AgF6KPt (P312, no. 149), biaxially strained by +2% in the (0001) plane
functional: DFT-r2SCAN
absorption edge at α = 10 μm⁻¹: 2.530 eV
R at 589 nm: 7.752 %
index of refraction n for 589 nm light: 1.772
k at 589 nm: 0.000
index of refraction n for 193 nm light: 1.523
k at 193 nm: 0.528

Ge2Hg2Si (Cm, no. 8)
functional: DFT-PBEsol
volume: 23 Å³ per atom

Au4Ca2GaZn3 (P-4m2, no. 115), uniaxial [110] strain of -3%
functional: vdW-DF-C09
remark: doubtful
N(E) within ~0.2 eV of EF: 0.402 states/eV per atom

ordered Mg0.75Zn0.25O (Cmmm, no. 65), keeping the Mg3MnO4 lattice
functional: DFT-r2SCAN
remark: doubtful
harmonic mean of the directional hole effective masses: 1.665 mₑ

Bi3NbO7 (C2221, no. 20), biaxially strained by +1.6% in the (010) plane
functional: CHGNet 0.3.0+D3(BJ) (machine-learned potential)
E_strained − E_unstrained: 3.149 meV/atom
⟨σ∥⟩ (tension positive): 2.171 GPa

rock-salt indium monoselenide (Fm-3m, no. 225), pressure: 1.5 GPa
functional: DFT-r2SCAN
bulk modulus B: 65 GPa
lab value: InSe (rock-salt, Fm-3m): bulk modulus 51.2 GPa (high-pressure phase, equation of state extrapolated to zero pressure, powder XRD)

Ba2Cu2SeTe2 (C2/m, no. 12)
functional: DFT-PBEsol
volume: 32 Å³ per atom

S2Sc3 (R-3m, no. 166)
functional: PET-OMAD-S (machine-learned potential)
frequency of the lowest Γ-point optical mode (negative values denote imaginary frequencies): 135.2 cm^-1

Te9V2 (C2/c, no. 15)
functional: rev-vdW-DF2
E_form: -0.1 eV atom⁻¹

CuGaPtSc (F-43m, no. 216)
functional: DFT-PBEsol
N(E) within ~0.2 eV of EF: 0.480 states/eV per atom
mean Fermi velocity ⟨vF⟩: 5.561 10⁵ m/s

MnTe4Ti (C2/m, no. 12), pressure: 2 GPa
functional: optB88-vdW
N(E) within ~0.2 eV of EF: 0.462 states/eV per atom
spin polarisation of the electronic states near the Fermi level: 48.80 %
largest single-site spin moment (m_max): 3.232 μB

S6Sn2Zr (P-31m, no. 162)
functional: vdW-DF
harmonic mean of the directional hole effective masses: 0.710 mₑ

Ga2Se2Te (I41md, no. 109)
functional: DFT-r2SCAN
volume: 29 Å³ per atom
lab value: volume 28.26 Å³/atom (diffraction)

chromium(II) oxide (P42/mmc, no. 131)
functional: PBEsol+DMFT
computed electronic band gap: 1.0 eV

Cl4Cu4I2NaRb (Pm, no. 6)
functional: DFT-HSE06
mass density: 3.816 g cm⁻³
average nearest-neighbor distance ⟨dNN⟩: 2.521 Å
lattice parameter along the a axis: 7.341 Å
unit cell dimension b: 5.407 Å
c lattice constant: 8.877 Å
angle between the a and c axes of the conventional cell: 110.6 degrees

IrPd (I41/amd, no. 141), keeping the IrNi lattice
functional: SevenNet-0 (machine-learned potential)
bulk modulus B: 628 GPa

C10H10Fe (P21/c)
functional: r2SCAN+D3(BJ)
volume: 9 Å³ per atom

Co5Fe2Ni (I4/mmm, no. 139), ε = -3% along [001], all other strain components zero
functional: DFT-r2SCAN
N(E) within ~0.2 eV of EF: 0.568 states/eV per atom
spin polarisation of the electronic states near the Fermi level: -58.54 %
largest single-site spin moment (m_max): 2.908 μB
orbital part of the moment on the most strongly magnetic element: 0.051 μB
E_strained − E_unstrained: 8.361 meV/atom
uniaxial stress (+ tensile, − compressive): -8.147 GPa

AsS2 (Pa-3, no. 205)
functional: vdW-DF3-opt2
computed electronic band gap: 0.0 eV

HfNbSi4Ti2 (Pmmm, no. 47)
functional: vdW-DF2
volume: 17 Å³ per atom

BeMgGe2P4 (I-4), on the lattice of BeCdGe2P4
functional: DFT-HSE06
computed Eg^dir: 2.052 eV

N6S2TeZr6 (P-31m, no. 162)
functional: PET-MAD-S 1.6 (machine-learned potential)
volume: 15 Å³ per atom

Rh4Y3Zr (P4/mmm, no. 123), biaxially strained by +1% in the (001) plane
functional: DFT-r2SCAN
remark: doubtful: the k-mesh, or the interpolation on it, may be too coarse
N(E) within ~0.2 eV of EF: 0.524 states/eV per atom

C18H10Cl2 (P-1, no. 2)
functional: HSE06+D3
computed electronic band gap: 1.8 eV

CCr2N2Nb2 (Imm2, no. 44)
functional: SevenNet-0 (machine-learned potential)
frequency of the lowest Γ-point optical mode (negative values denote imaginary frequencies): 64.32 cm^-1

Cd3MgS2Se2 (R3m, no. 160), biaxially strained by +1% in the (0001) plane
functional: TPSSh
computed Eg^dir: 1.219 eV

orthorhombic CoMnSi (Pnma, no. 62), ε = +2% along [010], all other strain components zero
functional: DFT-r2SCAN
average nearest-neighbor distance ⟨dNN⟩: 2.365 Å
shortest center-to-vertex distance in the Si coordination polyhedron: 2.264 Å
maximum distance from Si to its first-shell neighbors: 2.587 Å

Cl6Cs2KV (Fm-3m, no. 225)
functional: DFT-PBEsol
remark: doubtful: the average over energy may be far from the value at the Fermi level itself, and can even change the other way
N(E) within ~0.2 eV of EF: 0.770 states/eV per atom

Al2CuRh3 (P3m1, no. 156)
functional: DFT-PBEsol
remark: without LO-TO splitting
top zone-centre optical mode: 399 cm^-1

BaCuOS (Pmmm, no. 47), uniaxial [001] strain of -0.75%
functional: DFT-r2SCAN
volume: 20 Å³ per atom

Nb7Ni (Im-3m, no. 229), keeping the V7Ni lattice
functional: PET-OMat-S (machine-learned potential)
bulk modulus B: 529 GPa

La2Pd4Pt2Si (C2/m, no. 12)
functional: DFT-r2SCAN
average Si-site bond length (6 nearest neighbors): 2.472 Å